First-principles data

cubic HfO3Pb (Pm-3m) by WC -> theoretical lowest direct band-gap energy E_dir 2.345 eV; vs observed: HfO3Pb (perovskite, Pbam): band gap = 3.4 eV (optical measurement)
LiNaO (P4/nmm), -1.6% isotropic strain within the (001) plane by mBJ -> theoretical lowest direct band-gap energy E_dir 6.374 eV